crystal & space group & system & lab value & method & result \\
\hline
CuSe & P4_2/mmc, #131 & - & CuSe (klockmannite, P63/mmc): density = 6.122 g/cm³ (298 K, X-ray density) & GGA-PBEsol & density 5.766 g/cm³; mean distance to the nearest neighbour 2.392 Å; lattice constant a 3.630 Å; lattice constant c 6.229 Å; mean distance from the Se site to its 4 nearest neighbours 2.392 Å \\
Au4N3Cl3 & C2, #5 & - & - & GGA-PBE & density 7.934 g/cm³; mean distance to the nearest neighbour 2.138 Å; lattice constant a 11.56 Å; lattice constant b 5.139 Å; lattice constant c 8.149 Å; β of the conventional cell 126.0 ° \\
AuSe2NbO7 & Cmcm, #63 & - & - & r2SCAN+D3(BJ) & density 6.085 g/cm³; mean distance to the nearest neighbour 1.818 Å; lattice constant a 10.40 Å; lattice constant b 8.062 Å; lattice constant c 7.289 Å; mean distance from the Au site to its 4 nearest neighbours 2.400 Å \\
HgS & P6_3mc, #186 & - & HgS (trigonal, red, P3121): density = 8.1 g/cm³ (293 K) & LDA & density 7.774 g/cm³; mean distance to the nearest neighbour 2.526 Å; lattice constant a 4.127 Å; lattice constant c 13.48 Å; mean distance from the Hg site to its 4 nearest neighbours 2.527 Å \\
HfGeO4 & I-4m2, #119 & - & - & GGA-PBE & density 6.851 g/cm³; mean distance to the nearest neighbour 1.952 Å; lattice constant a 3.865 Å; lattice constant c 10.23 Å \\
ScYSi2O7 & C2, #5 & - & - & GGA-PBE & density 3.662 g/cm³; mean distance to the nearest neighbour 1.739 Å; lattice constant a 6.748 Å; lattice constant b 8.768 Å; lattice constant c 4.731 Å; β of the conventional cell 101.9 ° \\
MgZn2O3 & Imm2, #44 & - & - & GGA-PBE & density 4.566 g/cm³; mean distance to the nearest neighbour 1.991 Å \\
Li2TaVO6 & R-3, #148 & - & - & GGA-PBEsol & density 5.765 g/cm³; mean distance to the nearest neighbour 1.902 Å; lattice constant a 5.032 Å; lattice constant c 13.47 Å; mean distance from the V site to its 6 nearest neighbours 1.869 Å \\
AsSb3SeTe5 & Cm & - & - & PBE+D3(BJ) & density 6.570 g/cm³; mean distance to the nearest neighbour 2.803 Å; lattice constant a 14.95 Å; lattice constant b 4.124 Å; lattice constant c 9.510 Å; β of the conventional cell 93.83 ° \\
NiCo2Si6 & P-3m1 & - & - & r²SCAN & density 5.058 g/cm³; mean distance to the nearest neighbour 2.283 Å; lattice constant a 3.770 Å; lattice constant c 9.204 Å; mean distance from the Ni site to its 8 nearest neighbours 2.327 Å \\
Sr2HfSnS6 & P-3m1, #164 & - & - & GGA-PBEsol & density 4.658 g/cm³; mean distance to the nearest neighbour 2.650 Å; lattice constant a 6.725 Å; lattice constant c 6.051 Å; mean distance from the Hf site to its 6 nearest neighbours 2.537 Å \\
ZnGeCl6 & R-3, #148 & - & - & GGA-PBE & density 3.206 g/cm³; mean distance to the nearest neighbour 2.368 Å; lattice constant a 6.182 Å; lattice constant c 16.46 Å; mean distance from the Ge site to its 6 nearest neighbours 2.348 Å \\
HfGeSiN4 & Pm, #6 & - & - & GGA-PBEsol & density 6.271 g/cm³; mean distance to the nearest neighbour 1.821 Å; lattice constant a 7.765 Å; lattice constant b 3.135 Å; lattice constant c 7.975 Å; β of the conventional cell 113.9 ° \\
ZnSeO4 & Pnma, #62 & - & - & GGA-PBE & density 4.351 g/cm³; mean distance to the nearest neighbour 1.732 Å; lattice constant a 9.163 Å; lattice constant b 6.913 Å; lattice constant c 5.022 Å; mean distance from the Se site to its 4 nearest neighbours 1.681 Å \\
GaPO4 & I-4, #82 & - & GaPO4 (trigonal, P3121): density = 3.567 g/cm³ & GGA-PBEsol & density 3.025 g/cm³; mean distance to the nearest neighbour 1.589 Å; lattice constant a 4.934 Å; lattice constant c 7.428 Å; mean distance from the Ga site to its 4 nearest neighbours 1.825 Å \\
SnMgO2 & P2_1/m, #11 & - & - & PBE+D3(BJ) & density 4.606 g/cm³; mean distance to the nearest neighbour 2.041 Å; lattice constant a 4.934 Å; lattice constant b 3.516 Å; lattice constant c 7.436 Å; β of the conventional cell 101.9 ° \\
cubic YSn3 & - & - & a = 4.667 Å (experimental value quoted from Kawashima et al.) & GGA-PBE & density 7.009 g/cm³; mean distance to the nearest neighbour 3.341 Å; lattice constant a 4.724 Å; mean distance from the Sn site to its 12 nearest neighbours 3.341 Å \\
SnGe2O6 & C222, #21 & - & - & LDA & density 3.720 g/cm³; mean distance to the nearest neighbour 1.746 Å; lattice constant a 5.445 Å; lattice constant b 9.683 Å; lattice constant c 6.096 Å; mean distance from the Ge site to its 4 nearest neighbours 1.725 Å \\
CdSi2 & R-3m, #166 & - & - & r²SCAN & density 4.619 g/cm³; mean distance to the nearest neighbour 2.546 Å; lattice constant a 3.749 Å; lattice constant c 29.87 Å; mean distance from the Cd site to its 7 nearest neighbours 2.966 Å \\
zinc-blende GaN & - & under biaxial strain of +1% in the (001) plane & unstrained GaN (zincblende, F-43m): density = 6.095 g/cm³ & GGA-PBEsol & density 6.057 g/cm³; mean distance to the nearest neighbour 1.954 Å; shortest distance from Ga to its first shell of neighbours 1.954 Å; longest distance from Ga to its first shell of neighbours 1.954 Å; strain normal to the (001) plane -1.103 % \\
ordered In0.2Ga0.8P0.8Sb0.2 & R3m, #160 & - & - & GGA-PBEsol & density 4.663 g/cm³; mean distance to the nearest neighbour 2.399 Å; lattice constant a 4.004 Å; lattice constant c 49.19 Å; mean distance from the P site to its 4 nearest neighbours 2.429 Å \\
Pd2Ge & Pnma, #62 & - & Pd2Ge (Fe2P type, P-62m): density = 10.69 g/cm³ (X-ray density) & GGA-PBE & density 10.14 g/cm³; mean distance to the nearest neighbour 2.487 Å; lattice constant a 6.523 Å; lattice constant b 3.762 Å; lattice constant c 7.618 Å; mean distance from the Pd site to its 13 nearest neighbours 2.909 Å \\
Sc2TaVO8 & I-4, #82 & - & - & r²SCAN & density 5.823 g/cm³; mean distance to the nearest neighbour 1.868 Å; lattice constant a 4.935 Å; lattice constant c 10.53 Å; mean distance from the V site to its 4 nearest neighbours 1.729 Å \\
AlScSi2O7 & C2, #5 & - & - & GGA-PBEsol & density 3.480 g/cm³; mean distance to the nearest neighbour 1.693 Å; lattice constant a 6.267 Å; lattice constant b 8.136 Å; lattice constant c 4.593 Å; β of the conventional cell 102.0 ° \\